Task: estimate the DFT (PBE) result for tetragonal ordered Hf0.25Zr0.75S2 (No. 111) (under an applied pressure of 3 GPa).
Answer: volume 20.0 Å³/atom

Task: estimate the MACE-MPA-0 (machine-learned potential) result for tetragonal BaCa2OPb (No. 123).
Answer: volume 27.4 Å³/atom

Q: What does rigid-ion Morse (force field) give for trigonal ordered Mg0.5Zn0.5O (No. 156) ((0001) biaxial strain, ε = +0.5%)?
A: The volume is 11.9 Å³/atom.

Task: estimate the DFT (PBEsol) result for monoclinic ordered PdGe0.25Si0.75 (No. 6) ((001) biaxial strain, ε = +3.6%).
Answer: volume 15.4 Å³/atom

Task: estimate the DFT (PBEsol) result for fcc metallic lithium.
Answer: volume 20.0 Å³/atom
In the lab, Li (Fm-3m) shows a volume of 21.35 Å³/atom (diffraction).

Q: What does DFT (PBEsol) give for monoclinic GeHfO7Y2 (No. 8) ([010] axis strained uniaxially by +0.8%)?
A: The volume is 15.0 Å³/atom.

Task: estimate the DFT (PBEsol) result for HgCu4S3Se2 (Cm).
Answer: volume 19.2 Å³/atom

Q: What does DFT (PBEsol) give for tetragonal caesium superoxide ((001) biaxial strain, ε = +2%)?
A: The volume is 23.1 Å³/atom.
In experiments on unstrained CsO2 (I4/mmm), the volume is 24.55 Å³/atom (diffraction).

Q: What does EAM (force field) give for tetragonal CoFe2Pd (No. 123) ([001] axis strained uniaxially by -1.2%)?
A: The volume is 12.4 Å³/atom.

Q: What does revPBE give for orthorhombic ordered Ta0.5Nb0.5 (No. 65)?
A: The volume is 18.5 Å³/atom.

Task: estimate the DFT (PBE) result for tetragonal N2Zn (No. 139).
Answer: volume 21.8 Å³/atom

Q: What does SevenNet-l3i5 (machine-learned potential) give for trigonal Al6As3PSb2 (No. 156) ((10-10) biaxial strain, ε = -0.8%)?
A: The volume is 24.9 Å³/atom.

Q: What does SevenNet-l3i5+D3(BJ) (machine-learned potential) give for CuAu-ordered GaSb0.5As0.5?
A: The volume is 25.6 Å³/atom.

Q: What does Stillinger-Weber (force field) give for monoclinic ordered ZnSe0.5Te0.5 (No. 6) (Pm site ordering, fraction of unlike pairs = 44%)?
A: The volume is 25.6 Å³/atom.

Task: estimate the DFT (r2SCAN) result for rhombohedral Al3Pt (No. 166).
Answer: volume 15.6 Å³/atom

Q: What does PET-MAD-S 1.6 (machine-learned potential) give for monoclinic Ga3N8Nb3 (No. 6) ((100) biaxial strain, ε = -1%)?
A: The volume is 13.8 Å³/atom.